{"formula": "α-BiB3O6", "xc": "vdW-DF2", "cell volume per atom [Å^3/atom]": 12.2, "lab value": "volume 11.13 Å³/atom (diffraction)"}
{"formula": "TiRh3", "sg": "Pm-3m", "xc": "DFT-PBE", "formation energy [eV atom⁻¹]": -0.63}
{"formula": "frankdicksonite (BaF2)", "xc": "SCAN", "formation energy [eV atom⁻¹]": -4.21, "lab value": "formation enthalpy -1200 kJ/mol, or -4.146 eV/atom (298 K)"}
{"formula": "1T-FeI2", "xc": "rVV10", "cell volume per atom [Å^3/atom]": 31.5}
{"formula": "KCN", "sg": "Pmmn", "xc": "hybrid DFT (HSE06)", "calculated energy band gap [eV]": 6.98}
{"formula": "cubic PbF2", "xc": "PBE+D3", "K_0 [GPa]": 70, "lab value": "bulk modulus 60.7 GPa (β)"}
{"formula": "rutile-type FeF2", "xc": "PBE+D3", "remark": "D3 may have made this false", "calculated direct gap E_g^dir [eV]": 0.43}
{"formula": "diaspore (AlO(OH))", "sg": "Pnma", "xc": "PET-OMat, Reuss's bound at 300 K, on a structure that the potential relaxed and DFT didn't", "K_0 [GPa]": 133, "lab value": "bulk modulus 145.3 GPa (ultrasonics by Haussühl)"}
{"formula": "BiCu3S3", "sg": "P212121", "xc": "DFT (LDA)", "remark": "it relaxed far from the starting structure", "formation energy [eV atom⁻¹]": -0.25, "lab value": "formation enthalpy -210 kJ/mol (at 298 K, by electromotive force measurements)"}
{"formula": "spodumene (LiAlSi2O6)", "xc": "r2SCAN+D3", "K_0 [GPa]": 151, "lab value": "bulk modulus 144 GPa (spodumene HT-C2/c)"}
{"formula": "mixed-valence perovskite CsAuI3", "xc": "DFT-PBEsol", "formation energy [eV atom⁻¹]": -0.71}
{"formula": "full-Heusler Ni2HfSn", "sg": "Fm-3m, no. 225", "xc": "OFR2", "a [Å]": 6.203, "lab value": "a = 6.237 Å (AlCu2Mn type, powder)"}